Calculated properties

HSE06@PBE gives cubic rubidium hexachlorostannate(IV) (Rb₂SnCl₆) (Fm3̄m) (fixed K₂SnCl₆ cell) a calculated lowest direct bandgap of 3.633 eV. Experiment gives unstrained Rb2SnCl6 (Fm-3m) an optical gap of 4.42 eV (powder, diffuse reflectance).
PBEsol+D3(BJ)+SOC gives a nanosheet of indium(II) telluride (InTe) (fixed InSe cell) an electron affinity (EA) of 3.52 eV.